DFT results

HfZrAg in P4/nmm / r2SCAN meta-GGA / elastic constant C33: 147.1 GPa / elastic constant C44: 66.65 GPa / Poisson's ratio (Hill average): 0.317 / longitudinal speed of sound in a polycrystal: 4.213 km/s / transverse speed of sound in a polycrystal: 2.181 km/s / elastic Debye temperature: 264.3 K
tetragonal urea (CH₄N₂O) / r2SCAN+rVV10 / volume: 9 Å³/atom; vs expt.: volume = 9.11 Å³/atom (293 K, diffraction)
AsS₄Sc in I-4 / DFT-LDA / mean electron mass: 1.19 m_e
Sc2Si4O11 in P-1, -0.8% uniaxial strain along [100] / DFT-LDA (remark: doubtful) / hole mass (harmonic mean over directions): 5.990 m_e
ordered Ga₀.₂₅Al₀.₇₅P in Amm2 / RS-DDH / calculated smallest direct gap: 2.251 eV
Co2Cu3NiAl6 in Pm / r2SCAN meta-GGA / lattice constant a: 6.498 Å / lattice constant b: 2.856 Å / lattice constant c: 8.231 Å / density: 6.051 g/cm³ / mean distance to the nearest neighbour: 2.471 Å / β of the conventional cell: 108.1 °
TaMoCo₈Al₂ intermetallic in P3m1 / DFT (PBEsol) / density: 9.515 g/cm³ / mean distance to the nearest neighbour: 2.407 Å / lattice constant a: 4.640 Å / lattice constant c: 7.509 Å / mean distance from the Ta site to its 16 nearest neighbours: 2.760 Å
1T-NbTe₂, [11-20] axis strained uniaxially by -1.6% / PBEsol+D3(BJ)-ATM / density of states within about 0.2 eV of the Fermi level: 0.627 states/eV per atom / mean Fermi velocity: 4.883 10⁵ m/s / energy relative to the unstrained cell: 1.998 meV/atom / uniaxial stress, positive in tension: -1.789 GPa
ordered Ba₀.₅Sr₀.₅ZrO₃ in I-42m / DFT (PBEsol) / mean electron mass: 0.70 m_e
ordered Cs₀.₂₅Rb₀.₂₅K₀.₅SrBi in I4mm, -1.6% equibiaxial strain in (001) / HSE06 hybrid DFT / mean electron mass: 0.17 m_e
ordered CoAl₀.₅In₀.₅O₄ in P-1, treated as non-magnetic / r2SCAN meta-GGA / calculated band gap: 0.0 eV
La₄PSeTe₂ in P2/m / MACE-MPA-0 (machine-learned potential) / lowest optical phonon at the zone centre (negative if imaginary): 61.29 cm⁻¹
C₂I₄O₂Pt₂ in C2/c, under 2 GPa / HSE06+D3(BJ) / volume: 24 Å³/atom
La₄PPdS₂ in P2/m / PET-OMat-S (machine-learned potential) / bulk modulus: 72 GPa
O₆S₂Zr in P-3m1 / rev-vdW-DF2 / energy of formation: -2.1 eV/atom
V₂NiAl₂B₂ (vanadium nickel aluminum boride) in Cmmm, -3% equibiaxial strain in (001) / r2SCAN meta-GGA / longest distance from V to its first shell of neighbours: 2.241 Å / strain normal to the (001) plane: 2.400 %
delafossite AgAlO₂ in R-3m / r2SCAN meta-GGA / volume: 11 Å³/atom; vs expt.: AgAlO2 (P63/mmc): volume = 11.09 Å³/atom (diffraction)
PuBr₃ (plutonium bromide), 2D form / DFT (PBEsol) (remark: without LO-TO splitting) / top optical phonon: 169 cm-1
AgCrP₂S₆ in P2/c / r2SCAN+rVV10 (remark: not the ground state) / energy of formation: -0.6 eV/atom
Na₂ScTiSe₄ (sodium scandium titanium selenide) in P2/m / r2SCAN meta-GGA (remark: doubtful: the cells may be in different spin or electronic states, so their differences needn't come from the stated change) / density of states within about 0.2 eV of the Fermi level: 0.404 states/eV per atom
RuNiCuAl2 in P3m1, at 3 GPa / PET-OMat-S (machine-learned potential) / volume: 14 Å³/atom
Hf₅Au₃ intermetallic in P4/mmm, applied [110]–[001] shear of +3% / PET-MAD-S 1.6 (machine-learned potential) / energy relative to the unstrained cell: 4.047 meV/atom / shear stress: 2.170 GPa
BaMgZnGa₂ intermetallic in C2 / MACE-MPA-0 (machine-learned potential) / volume: 25 Å³/atom
IrCuAl₂ intermetallic in Cmme, under 6 GPa / HSE06 hybrid DFT / density of states within about 0.2 eV of the Fermi level: 0.047 states/eV per atom